Calculated properties

| Crystal | Symmetry | Case | Theory | Remark | Result | measured |
|---|---|---|---|---|---|---|
| scheelite-type BaWO4 | I41/a | +1% biaxial strain in the (001) plane | GGA-PBEsol | - | calculated band gap Eg 4.69 eV | - |
| SrZrSi2O7 | Cmcm, no. 63 | - | LDA | doubtful: it includes the strain energy of another functional's geometry | formation energy from the elements -3.33 eV per atom | - |
| MoNiGe2 | P4mm, no. 99 | - | r²SCAN | - | product of resistivity and electron mean free path in the ab plane 8.045 10⁻¹⁶ Ω m²; c-axis resistivity scaling figure of merit (ρ0λ) 34.24 10⁻¹⁶ Ω m² | - |
| ordered GeS0.25Se1.75 | P3m1, no. 156 | in the Sn4SSe7 lattice | rVV10 | - | mean nearest-neighbour distance 2.702 Å; mean bond length between the Ge site and its 6 nearest neighbours 2.708 Å | - |
| Ti2RhC | P63/mmc, no. 194 | - | AM05 | - | near-Fermi-level density of states (DOS, window half-width ≈ 0.2 eV) 0.524 states/eV per atom | - |
| LaPtSb | F-43m, no. 216 | - | r²SCAN | - | second-order elastic constant C44 17.67 GPa; ν_VRH 0.364; polycrystalline longitudinal sound velocity 3.700 km s⁻¹; aggregate shear-wave velocity VS 1.709 km s⁻¹; θD from the mean sound velocity 192.0 K | - |
| Zr2V2SnGe | Imma | - | GGA-PBEsol | - | average volume per atom 17.8 Å^3/atom | - |
| Nb2PtAl3 | Cmmm, no. 65 | - | HSE | - | average volume per atom 15.8 Å^3/atom | - |
| MoGe | P213, no. 198 | - | GGA-PBEsol | - | near-Fermi-level density of states (DOS, window half-width ≈ 0.2 eV) 0.728 states/eV per atom | - |
| HfW2C2 | Immm, no. 71 | - | HSE | - | calculated band gap Eg 0.00 eV | - |
| In2GaAlP4 | Pm, no. 6 | -3% [010] uniaxial strain | DD-PBE0 | - | calculated band gap Eg 1.53 eV | unstrained Al0.25Ga0.25In0.5P (alloy, F-43m): band gap 2.25 eV (disordered alloy, at direct-indirect crossover composition) |
| HfSn2Se6 | P-3m1 | - | r2SCAN+D3(BJ) | - | average volume per atom 26.0 Å^3/atom | - |
| KAuTe | P63/mmc, no. 194 | - | HSE | - | formation energy from the elements -0.75 eV per atom | - |
| AgAlO2 | P63/mmc | - | AM05 | - | average volume per atom 11.0 Å^3/atom | volume 11.09 Å³/atom (diffraction) |
| CoNi2Cu | P4/mmm | on the lattice of CoPt2Cu | HSE | doubtful: the run may have ended in a false, metastable or unconverged electronic or spin state; without LO-TO splitting | maximum zone-center phonon frequency (no LO-TO splitting) 232 cm^-1 | - |
| ZrRhNiCu | Pmmm | +1.5% uniaxial strain along [001] | GGA-PBEsol | without LO-TO splitting | maximum zone-center phonon frequency (no LO-TO splitting) 236 cm^-1 | - |